rock-salt GaN in Fm-3m, +1.5% biaxial strain in the (110) plane by PET-OMat-S (machine-learned potential) (remark: without LO-TO splitting) => highest phonon wavenumber at q = 0 (without LO–TO splitting) 196 cm⁻¹ [experimental value: unstrained GaN (F-43m): highest zone-centre phonon = 552 cm⁻¹]
YCoAl2 in Cmcm, #63, +0.5% uniaxial deformation along [100] by HSE06 (remark: without LO-TO splitting) => highest phonon wavenumber at q = 0 (without LO–TO splitting) 344 cm⁻¹
Ti4AlGe in I422, #97 by HSE06 (remark: without LO-TO splitting) => highest phonon wavenumber at q = 0 (without LO–TO splitting) 434 cm⁻¹
HfTa3Si2 in Fmm2 by PET-OMat-S (machine-learned potential) (remark: without LO-TO splitting) => highest phonon wavenumber at q = 0 (without LO–TO splitting) 398 cm⁻¹
Cd2Pb2SnS5 in R3m, #160, in the unit cell of Mg2Pb2SnS5 by r2SCAN (remark: without LO-TO splitting) => highest phonon wavenumber at q = 0 (without LO–TO splitting) 269 cm⁻¹
Ga4N2PSb in Cm, #8 by SevenNet-l3i5 (machine-learned potential) (remark: without LO-TO splitting) => highest phonon wavenumber at q = 0 (without LO–TO splitting) 535 cm⁻¹
SrBiSe3 in C2/m by HSE06 (remark: without LO-TO splitting) => highest phonon wavenumber at q = 0 (without LO–TO splitting) 243 cm⁻¹
Mo2NiRh in Cmmm by HSE06 (remark: without LO-TO splitting) => highest phonon wavenumber at q = 0 (without LO–TO splitting) 247 cm⁻¹
BaSrGe in F-43m, #216, in the unit cell of BaSrSi by LDA (remark: without LO-TO splitting) => highest phonon wavenumber at q = 0 (without LO–TO splitting) 121 cm⁻¹
Cd5STe4 in R3m, #160, -1.6% uniaxial deformation along [1-100] by Stillinger-Weber (force field) (remark: without LO-TO splitting) => highest phonon wavenumber at q = 0 (without LO–TO splitting) 335 cm⁻¹
alpha-CuGaO2, at 7.5 gigapascals by PBEsol (remark: without LO-TO splitting) => highest phonon wavenumber at q = 0 (without LO–TO splitting) 742 cm⁻¹ [experimental value: CuGaO2 (rhombohedral delafossite, R-3m) at ambient pressure: highest zone-centre phonon = 729 cm⁻¹ (Raman spectroscopy)]
Ba2CdH6 in Fm-3m, #225 by PBEsol (remark: without LO-TO splitting) => highest phonon wavenumber at q = 0 (without LO–TO splitting) 1189 cm⁻¹
Hf2ZrTiO8 in Cmm2, -2.4% biaxial strain in the (001) plane by r2SCAN (remark: without LO-TO splitting) => highest phonon wavenumber at q = 0 (without LO–TO splitting) 846 cm⁻¹
In4AlGaN6 in Pm, -1% uniaxial strain along [100] by PBEsol (remark: without LO-TO splitting) => highest phonon wavenumber at q = 0 (without LO–TO splitting) 669 cm⁻¹
MgLu2SiO6 in R-3 by MACE-MPA-0 (machine-learned potential) (remark: without LO-TO splitting) => highest phonon wavenumber at q = 0 (without LO–TO splitting) 690 cm⁻¹
WMoS4 in P-6m2, -3% uniaxial strain along [11-20] by PET-OMAD-S+D3(BJ) (machine-learned potential) (remark: without LO-TO splitting) => highest phonon wavenumber at q = 0 (without LO–TO splitting) 478 cm⁻¹
Sc4InYN6 in C2/m, #12 by r2SCAN (remark: without LO-TO splitting) => highest phonon wavenumber at q = 0 (without LO–TO splitting) 628 cm⁻¹
GaAlB3N5 in R3m, #160 by PBEsol (remark: without LO-TO splitting) => highest phonon wavenumber at q = 0 (without LO–TO splitting) 1217 cm⁻¹
CsLi2RhCl6 in R-3, #148, at 6 gigapascals by PBEsol (remark: without LO-TO splitting) => highest phonon wavenumber at q = 0 (without LO–TO splitting) 396 cm⁻¹
LiAgGa2Te4 in I-4, +1.2% uniaxial strain along [110] by PET-OMat-S (machine-learned potential) (remark: without LO-TO splitting) => highest phonon wavenumber at q = 0 (without LO–TO splitting) 298 cm⁻¹
Pd5Sn in C2, on the lattice of Ag5Sn by PBEsol (remark: without LO-TO splitting) => highest phonon wavenumber at q = 0 (without LO–TO splitting) 143 cm⁻¹
GaSnSb in P-3m1, #164, +1.5% uniaxial deformation along [1-100] by MACE-MPA-0 (machine-learned potential) (remark: without LO-TO splitting) => highest phonon wavenumber at q = 0 (without LO–TO splitting) 204 cm⁻¹
KSeO2Br in P21/m by PBEsol (remark: without LO-TO splitting) => highest phonon wavenumber at q = 0 (without LO–TO splitting) 874 cm⁻¹
SrLiBi in P63/mmc, #194 by r2SCAN (remark: without LO-TO splitting) => highest phonon wavenumber at q = 0 (without LO–TO splitting) 348 cm⁻¹
wurtzite-derived Zn2PN3 by PBEsol (remark: without LO-TO splitting) => highest phonon wavenumber at q = 0 (without LO–TO splitting) 972 cm⁻¹
Zr6WPt in I4/mmm, #139, in the unit cell of Nb6WPt by MACE-MPA-0 (machine-learned potential) (remark: without LO-TO splitting) => highest phonon wavenumber at q = 0 (without LO–TO splitting) 236 cm⁻¹
TaVSn2 in I4mm, at 1 GPa by PET-OMAD-S (machine-learned potential) (remark: without LO-TO splitting) => highest phonon wavenumber at q = 0 (without LO–TO splitting) 238 cm⁻¹
Sr2NiCuSb2 in P-6m2, #187 by PBEsol (remark: without LO-TO splitting) => highest phonon wavenumber at q = 0 (without LO–TO splitting) 215 cm⁻¹
KRb3Pt2H4 in P-4m2, #115, -1.6% uniaxial deformation along [100] by r2SCAN (remark: without LO-TO splitting) => highest phonon wavenumber at q = 0 (without LO–TO splitting) 2016 cm⁻¹
D03 Fe3Ge by MACE-MPA-0 (machine-learned potential) (remark: without LO-TO splitting) => highest phonon wavenumber at q = 0 (without LO–TO splitting) 244 cm⁻¹
WP in I41md, #109 by BEEF-vdW (remark: without LO-TO splitting) => highest phonon wavenumber at q = 0 (without LO–TO splitting) 440 cm⁻¹
In2GaF5 in I4mm by rVV10 (remark: without LO-TO splitting) => highest phonon wavenumber at q = 0 (without LO–TO splitting) 556 cm⁻¹